Simulation summary

crystal & symmetry & case & theory & remark & result & measured \\
\hline
KHg$_2$ & - & film with its surfaces parallel to the (110) planes, about 9 Å thick, with gold in place of the outermost mercury & DFT (PBEsol) & - & mean density of states in a window of roughly ±0.2 eV centred on E$_F$ 0.346 states/eV per atom & - \\
Fe$_3$O$_4$ & I4$_1$/amd, tetragonal & - & DFT (PBEsol) & not the ground state & mean density of states in a window of roughly ±0.4 eV centred on E$_F$ 0.872 states/eV per atom; spin polarization near the Fermi level -92.62 %; maximum local spin moment 3.358 μ_B & Fe3O4 (Fd-3m): ordered moment = 3.7 μB (powder, for Fe, 298 K, B (octahedral) site, room temperature uncertain) \\
Hf$_2$S & Cmcm, orthorhombic & ε$_{biaxial}$ = -0.75%, strain plane (11-20) & DFT (PBE) & - & unit-cell edge length a 3.406 Å; unit-cell parameter b 5.814 Å; lattice parameter c 11.70 Å & - \\
Al4SnSiO10 & Amm2 & - & MACE-MPA-0 (machine-learned potential) & - & G$_{VRH}$ 91.66 GPa; Hill-averaged Young's modulus 237.7 GPa; highest Γ-point phonon frequency of the simulation cell 893.0 cm-1; alloy formation enthalpy from the Cmcm parent compounds Al$_2$SiO$_5$ and Al$_2$SnO$_5$ 14.04 meV per atom; polycrystalline Poisson's ratio ν (Hill average) 0.296; longitudinal wave velocity of the polycrystalline aggregate 8.745 km s⁻¹ & - \\
Ta & Im-3m & (111) surface, 13.3 Å film & DFT-LDA & - & mean density of states in a window of roughly ±0.2 eV centred on E$_F$ 1.295 states/eV per atom & - \\
Sb$_2$STe$_2$ & R3m, rhombohedral & nanosheet, layer count 3 & r²SCAN+rVV10 & doubtful & conduction band minimum below the vacuum level 3.9 eV & - \\
Pt3PdSi4 & Pm & Sb substituting for Si (site 3 of 4), 1 in 16 & DFT (PBE) & - & mean density of states in a window of roughly ±0.4 eV centred on E$_F$ 0.274 states/eV per atom & - \\
orthorhombic tridymite (SiO$_2$) & C222$_1$, orthorhombic & - & DFT (PBEsol) & - & unit-cell edge length a 4.982 Å; unit-cell parameter b 8.841 Å; lattice parameter c 8.311 Å; density 2.180 g/cm³; average nearest-neighbor distance 1.615 Å; min. internuclear distance 1.610 Å & a = 5.034, b = 8.755, c = 8.212 Å (diffraction, on the paper's own axes), density = 2.26 g/cm³ (α-tridymite, natural mineral) \\
NiClI & R3m, rhombohedral & - & DFT-LDA & - & calculated band gap E$_g$ 0.0 eV & - \\
SnSb & Pmna, orthorhombic & (100) face, thickness t = 12.0 Å & PET-OMAD-S (machine-learned potential) & - & specific surface energy 0.3 J m-2 & - \\
CdMnSe2 & R3m & (11-20) surface, 4.3 Å film & DFT (PBEsol) & - & net spin moment 1.2 μB/atom & - \\
RuNi & - & film with its surfaces parallel to the (101) planes, parent-cubic {111} orientation, thickness of about 8 Å, with replacement of the outermost nickel by aluminum & PBE+SOC & - & mean density of states in a window of roughly ±0.2 eV centred on E$_F$ 1.240 states/eV per atom & - \\
Ba$_2$LaNbO$_6$ & C2/m, monoclinic & (010) face, thickness t = 12.3 Å & DFT (PBE) & - & IP 5.0 eV & - \\
PbTiCl3I3 & P3 & - & PBE+D3(BJ) & - & ΔH$_f$ -1.3 eV per atom & - \\
W$_3$GeSi$_5$ & Fmm2, orthorhombic & (100) face, thickness t = 9.1 Å & PW91 & doubtful: it includes the strain energy of another functional's geometry & specific surface energy 2.1 J m-2 & - \\
HfSSe & P2$_1$/m, monoclinic & nanosheet, layer count 3 & PBE+D3(BJ) & - & conduction band minimum below the vacuum level 5.1 eV & - \\
YVS$_6$ & Pm, monoclinic & nanosheet, layer count 2 & rev-vdW-DF2 & - & cleaving energy 0.4 J m-2 & - \\
Al$_5$GaN$_6$ & P31m, trigonal & - & DFT (PBEsol) & - & m$_h$* (harmonic average over directions) 0.639 m0; G$_{VRH}$ 117.5 GPa; Hill-averaged Young's modulus 294.7 GPa; stiffness matrix element C11 374.3 GPa; stiffness matrix element C12 135.5 GPa & - \\
HfSnS2Se2 & - & Sb substituting for Sn in a sheet, 25% Sb & DFT (PBEsol) & - & geometric thickness (center to center of the outermost atoms) 3.239 Å; doped-site bond distance d$_{avg}$, averaged over the 6 nearest neighbours 2.657 Å; per-atom area change ΔA/A$_0$ 0.201 % & - \\
C49 HfSi$_2$ & - & - & DFT (PBE) & - & volume 16 Å³ per atom & volume = 16.23 Å³/atom (diffraction) \\
In3PSb2 & P3m1 & Sn substituting for In (next to 4 Sb), 1 in 12 & optB88-vdW & - & mean density of states in a window of roughly ±0.4 eV centred on E$_F$ 0.121 states/eV per atom & - \\
Ga$_2$AlNAs$_2$ & Imm2, orthorhombic & - & DFT (PBE) & - & calculated band gap E$_g$ 0.0 eV & - \\
In2NAs & R3m & C substituting for N, under -2% of biaxial strain in the (0001) plane (on the ordered crystal's own axes), 1 in 7 & DFT (PBEsol) & - & energy of substitution 1.6 eV & - \\
C15 ScCo$_2$ & - & substitutional zirconium impurity at the scandium site (Zr$_\text{Sc}$), with 12.5% zirconium & DFT (PBE) & - & mean density of states in a window of roughly ±0.4 eV centred on E$_F$ 1.204 states/eV per atom; spin polarization near the Fermi level -41.32 %; total magnetic moment per cell 13.21 μ_B; maximum local spin moment 1.046 μ_B & - \\